Simulation summary

* CaHfO₃(101̄1) slab [R3̄], film 9.1 angstroms in thickness: LDA IP 5.50 eV
* Cs₂TlCl₅ [I4mm]: PET-OMAD-S+D3(BJ) (machine-learned potential) (remark: without LO-TO splitting) highest phonon wavenumber at q = 0 (without LO–TO splitting) 282 1/cm
* K₃H₂F [I4/mmm], neutral Vac_H, 30-atom simulation cell, with respect to the elemental phases: PBEsol defect formation energy 1.11 eV
* TaFe₂Pt [I4̄m2]: PBEsol density of states N(E) averaged over approximately E_F ± 0.4 eV 0.877 states/eV per atom, degree of spin polarisation around E_F -46.57 %, largest single-site spin moment (m_max) 2.021 Bohr magnetons
* V₆IrAl [Pm3̄], Ag_Ir, site fraction 1/4: HSE06 energy of substitution 3.97 eV
* MgTaN2 [I41/amd], (101) surface, 3.8 Å film: r²SCAN surface energy γ 2.54 J/m^2
* ordered Mg₀.₇₅Cd₀.₂₅TaCu₄ [P4̄3m]: PBEsol formation energy from the elements 0.10 eV per atom
* SrGeBr₄ [C2], Li_Ge, site fraction 1/6: sX-LDA theoretical max. energy gap near E_F 2.693 eV, theoretical energy gap between occupied and unoccupied states 0.608 eV, total magnetic moment per cell 1 Bohr magnetons, largest single-site spin moment (m_max) 0.244 Bohr magnetons
* cubic K₂GeF₆: HSE06 cell volume per atom 16.1 A^3/atom [experiment: K2GeF6 (P-3m1): volume 14.13 Å³/atom (diffraction)]
* MgNiO₃ [R3̄], neutral Mg_Ni, cell size N_atoms = 40: PBEsol total magnetic moment per cell 2 Bohr magnetons, largest single-site spin moment (m_max) 0.204 Bohr magnetons
* HfMn₆Sn₆(101̄1) slab [P6/mmm], film 4.1 angstroms in thickness: PET-OMat-S (machine-learned potential) surface energy γ 1.01 J/m^2
* RbSrCl₃(100) slab [Pnma], film 7.9 angstroms in thickness: rev-vdW-DF2 conduction band minimum below the vacuum level 2.58 eV